Calculated properties

Calculations on rock-salt BaSe [Fm-3m] with r2SCAN yield a lattice parameter a of 6.647 Å. In experiments on it, a = 6.61 Å (rock salt, X-ray diffraction). With LAK, we obtain for rock-salt LaTe [Fm-3m, No. 225] a lattice parameter a of 6.602 Å. When it is measured, a = 6.41 Å (rock-salt). With vdW-DF2, we obtain for orthorhombic YFeO3 [Pnma, No. 62] a lattice parameter a of 5.750 Å, a b of 7.776 Å and a lattice parameter c of 5.381 Å. Experiment gives it a = 5.601, b = 7.613, c = 5.285 Å (295 K, powder XRD, on the paper's own axes). Calculations on stage-1 RbC8 with r2SCAN yield a lattice parameter a of 4.950 Å, a b of 8.574 Å and a lattice parameter c of 22.634 Å. In experiments on RbC8 (Fddd), a = 4.94, c = 22.73 Å (KC8 type, on the paper's own axes). Calculations on NaSc(SeO3)2 [Pnma] with HSE06 yield a lattice parameter a of 12.917 Å, a b of 5.489 Å and a lattice parameter c of 8.218 Å. As measured, it has a = 12.807, b = 5.465, c = 8.141 Å (298 K, diffraction, on the paper's own axes). With RPBE, we obtain for orthorhombic GeS2 (remark: it relaxed far from the starting structure) a lattice parameter a of 11.081 Å, a b of 23.443 Å and a lattice parameter c of 8.823 Å. In the lab, it shows a = 11.66, b = 22.34, c = 6.86 Å (diffraction, on the paper's own axes). With vdW-DF3-opt2, we obtain for defect chalcopyrite HgGa2S4 [I-4, No. 82] a lattice parameter a of 5.541 Å and a lattice parameter c of 10.280 Å. In experiments on it, a = 5.507, c = 10.23 Å (tetragonal). Calculations on Cs3Cu2I5 [Pnma] with r2SCAN0 yield a lattice parameter a of 10.262 Å, a b of 11.709 Å and a lattice parameter c of 14.506 Å. As measured, it has a = 10.147, b = 11.675, c = 14.386 Å (diffraction, on the paper's own axes). Calculations on La4FeSb2S10 [Pbcm, No. 57] with PBE+D3 yield a lattice parameter a of 14.970 Å, a b of 7.537 Å and a lattice parameter c of 13.047 Å. In experiments on it, a = 15.066, b = 7.59, c = 13.341 Å (293 K, diffraction, on the paper's own axes). Calculations on α-Cd3P2 [P42/nmc, No. 137] with r2SCANh yield a lattice parameter a of 8.777 Å and a lattice parameter c of 12.320 Å. When it is measured, a = 8.746 Å (tetragonal, 300 K). Calculations on 1T-GeI2 with vdW-DF2 yield a lattice parameter a of 4.449 Å and a lattice parameter c of 7.148 Å. Measurements on it find a = 4.249 Å (CdI2 type). Calculations on β-Ge3N4 [P63/m, No. 176] with rev-vdW-DF2 yield a lattice parameter a of 8.093 Å and a lattice parameter c of 3.100 Å. In the lab, Ge3N4 (P63/m) shows a = 8.032 Å (powder diffraction). With HSE06+D3, we obtain for Cs2AgSbCl6 double perovskite [Fm-3m] a lattice parameter a of 10.603 Å. Experimentally, it has a = 10.701 Å (powder X-ray diffraction). Calculations on Zr2SnC MAX phase with rVV10 yield a lattice parameter a of 3.405 Å and a lattice parameter c of 14.736 Å. Experimentally, it has a = 3.358, c = 14.57 Å (211 MAX phase). With r2SCAN+D3, we obtain for rock-salt YbS [Fm-3m, No. 225] a lattice parameter a of 5.518 Å. Measurements on it find a = 5.68 Å. With vdW-DF-cx, we obtain for C15 ScIr2 [Fd-3m, No. 227] a lattice parameter a of 7.336 Å. Experiment gives ScIr2 (Fd-3m) a = 7.346 Å (C15 Cu2Mg type). With PBE, we obtain for Cs2AgF4 [Cmce, No. 64] a lattice parameter a of 14.444 Å, a b of 6.637 Å and a lattice parameter c of 6.636 Å. With PBE0, we obtain for rock-salt SnTe [Fm-3m, No. 225] a lattice parameter a of 6.370 Å. As measured, SnTe (Fm-3m) has a = 6.327 Å (NaCl type, tin-saturated). Calculations on cubic perovskite KZnF3 with LAK yield a lattice parameter a of 4.055 Å. As measured, it has a = 4.055 Å. Calculations on InI [Cmcm, No. 63] with LDA yield a lattice parameter a of 4.683 Å, a b of 12.263 Å and a lattice parameter c of 4.591 Å. Experimentally, it has a = 4.763, b = 12.781, c = 4.909 Å (diffraction, on the paper's own axes). Calculations on CuAlTe2 [I-42d] with PBE0 yield a lattice parameter a of 6.071 Å and a lattice parameter c of 11.992 Å. As measured, CuAlTe2 (I-42d) has a = 5.967, c = 11.8 Å (chalcopyrite). With rev-vdW-DF2, we obtain for Rh a lattice parameter a of 3.809 Å. Experimentally, Rh (Fm-3m) has a = 3.8 Å (cubic close packed, electrolytically deposited). Calculations on Bi2Mo3O12 [P21/c, No. 14] with PBE (remark: it relaxed far from the starting structure) yield a lattice parameter a of 7.578 Å, a b of 12.062 Å, a lattice parameter c of 11.924 Å and a lattice angle β of 108.08 °. Calculations on Na2ZnSn2S6 [Fdd2, No. 43] with BLYP yield a lattice parameter a of 13.401 Å, a b of 24.831 Å and a lattice parameter c of 7.542 Å. When it is measured, a = 12.951, b = 23.58, c = 7.285 Å (293 K, diffraction, on the paper's own axes). Calculations on Th3P4-type La3S4 with HSE06+D3 yield a lattice parameter a of 8.568 Å. Measurements on La3S4 (I-43d) find a = 8.7 Å (diffraction). Calculations on C14 GdRu2 with PBE0 yield a lattice parameter a of 5.253 Å and a lattice parameter c of 9.039 Å. When GdRu2 (P63/mmc) is measured, a = 5.276, c = 8.904 Å (MgZn2 type (C14)). Calculations on γ-TiAl with vdW-DF-cx yield a lattice parameter a of 2.801 Å and a lattice parameter c of 4.054 Å. Measurements on TiAl (tetragonal P4/mmm) find a = 2.826, c = 4.074 Å (phase in multiphase Dy-doped Ti-Al alloy, XRD Rietveld refinement). With vdW-DF2, we obtain for CeS [Fm-3m, No. 225] a lattice parameter a of 5.967 Å. As measured, it has a = 5.778 Å. Calculations on Nb3Se5Cl7 [P21/m, No. 11] with HSE06 (remark: it relaxed far from the starting structure) yield a lattice parameter a of 8.932 Å, a b of 12.571 Å, a lattice parameter c of 8.622 Å and a lattice angle β of 106.35 °. Calculations on cubic Laves phase LaIr2 with HSEsol yield a lattice parameter a of 7.611 Å. In the lab, it shows a = 7.688 Å (C15 Cu2Mg type). Calculations on antifluorite Na2Se with optB86b-vdW yield a lattice parameter a of 6.800 Å. In experiments on it, a = 6.825 Å (anti-fluorite, 298 K). With LAK, we obtain for α-Al2O3 [R-3c] a lattice parameter a of 4.771 Å and a lattice parameter c of 13.026 Å. When it is measured, a = 4.758, c = 12.991 Å (sapphire, 298 K).